DFT results

[LDA] rock salt lithium bromide (space group Fm-3m): clamped-ion dielectric permittivity ε(∞) = 3.69 [experiment: electronic permittivity = 3.2 (from n squared)]
[r2SCAN+D3] B1 sodium iodide: clamped-ion dielectric permittivity ε(∞) = 3.21 [experiment: electronic permittivity = 2.93]
[PBEsol] spinel cadmium chromite (space group Fd-3m): clamped-ion dielectric permittivity ε(∞) = 6.47 [experiment: electronic permittivity = 4.6 (cubic spinel, single crystal, infrared reflectivity fit)]
[r2SCAN] Ca3ZrSi2O9 (space group P21/c), on the r2SCAN+D4 structure: clamped-ion dielectric permittivity ε(∞) = 3.13
[r2SCAN] rock salt lead selenide: clamped-ion dielectric permittivity ε(∞) = 17.1 [experiment: electronic permittivity = 24 (cubic)]
[r2SCAN0] chalcopyrite cadmium silicon arsenide: clamped-ion dielectric permittivity ε(∞) = 9.63 [experiment: electronic permittivity = 11.6 (in the basal plane)]
[BLYP] cubic BaZrO3 (space group Pm-3m): clamped-ion dielectric permittivity ε(∞) = 4.74 [experiment: electronic permittivity = 4]
[revPBE] rock salt lead telluride: clamped-ion dielectric permittivity ε(∞) = 24.6 [experiment: electronic permittivity = 33.4 (5e+17 carriers per cm³, 300 K, p-type)]
[HSEsol] hexagonal lithium iodate: clamped-ion dielectric permittivity ε(∞) = 3.41 [experiment: electronic permittivity = 3.61 (in the basal plane, measured optical dielectric tensor)]
[r2SCAN with independent particles and G0W0's gap] celestine (strontium sulfate) (space group Pnma), at the r2SCAN geometry: clamped-ion dielectric permittivity ε(∞) = 2.57
[revPBE] zabuyelite (lithium carbonate) (space group C2/c): clamped-ion dielectric permittivity ε(∞) = 2.31
[HSE06+D3] tetragonal scheelite BVO (space group I41/a): clamped-ion dielectric permittivity ε(∞) = 5.96